Calculated properties

Compound & Space group & Case & Functional & Remark & Highest-frequency Γ mode without LO–TO splitting [cm^-1] & experiment \\
\hline
N & C2/c & - & rVV10 & without LO-TO splitting & 2317 & N2 (Pa-3): highest zone-centre phonon = 2328 cm⁻¹ (Raman) \\
Mg1 Rh2 Ta1 & I4/mmm & - & PET-OMat-S (machine-learned potential) & without LO-TO splitting & 317 & - \\
As1 Au1 Ca1 & P6$_{3}$mc & - & r²SCAN & doubtful; without LO-TO splitting & 224 & - \\
TiTaZrAl5 & P4/mmm & - & PET-OMat-S (machine-learned potential) & without LO-TO splitting & 310 & - \\
Lu1 Ru3 Ta2 & P4/mmm & - & PBEsol & without LO-TO splitting & 198 & - \\
C1 Ge2 Pb5 & Pmm2 & - & LDA & without LO-TO splitting & 669 & - \\
TiSn3S6Se2 & C2/m & - & PET-OMat-S (machine-learned potential) & without LO-TO splitting & 314 & - \\
B1 Co2 Si1 Y1 & I4mm & - & PBEsol & without LO-TO splitting & 496 & - \\
Si1 Ti3 & Pm$\bar{3}$n & - & PBEsol & without LO-TO splitting & 319 & - \\
wolframite-type ScTaO$_{4}$ & P2/c & +2% uniaxial deformation along [100] & PBEsol & without LO-TO splitting & 808 & - \\
Al1 F6 Y1 & Fm$\bar{3}$m & - & PET-MAD-S 1.6+D3(BJ) (machine-learned potential) & without LO-TO splitting & 656 & - \\
Ba2 Bi1 Na2 Sb1 & P$\bar{4}$m2 & - & PBE0 & without LO-TO splitting & 147 & - \\
Au1 Sb2 Sn1 & Cmmm & under 1 GPa pressure & r²SCAN & without LO-TO splitting & 133 & - \\
wurtzite CdO & - & -1% uniaxial deformation along [1$\bar{1}$00] & SOGGA & without LO-TO splitting & 436 & unstrained CdO (rocksalt, Fm-3m): highest zone-centre phonon = 262 cm⁻¹ (infrared measurements) \\
WSCl4 & P-1 & - & rVV10 & without LO-TO splitting & 539 & - \\
Ag1 Cl6 Rb2 Sc1 & Fm$\bar{3}$m & - & r²SCAN & without LO-TO splitting & 310 & - \\
Cu4 Ga2 Y1 & I4/mmm & - & PET-OMat-S (machine-learned potential) & without LO-TO splitting & 280 & - \\
Au2 Cd1 S3 Se1 Sn1 & Cm & fixed Ag$_{2}$CdSnS$_{3}$Se cell & PBEsol & without LO-TO splitting & 336 & - \\
Al1 As2 Ga3 Sb2 & Pmm2 & (100) in-plane biaxial strain of +1.6%, no out-of-plane cell relaxation & r²SCAN & without LO-TO splitting & 345 & - \\
Ag2 Li1 Mg4 & R$\bar{3}$m & - & SevenNet-0 (machine-learned potential) & without LO-TO splitting & 271 & - \\
Au3Cu & Pm-3m & - & HISS & without LO-TO splitting & 157 & - \\
Hf1 Se4 V1 & P2/m & - & vdW-DF2 & without LO-TO splitting & 212 & - \\
ZrZnCoAl & F-43m & - & PET-OMat-S (machine-learned potential) & without LO-TO splitting & 262 & - \\
Cd4Zn2SeS3Te2 & C2 & -3% biaxial strain in the (001) plane & MACE-MPA-0 (machine-learned potential) & without LO-TO splitting & 268 & - \\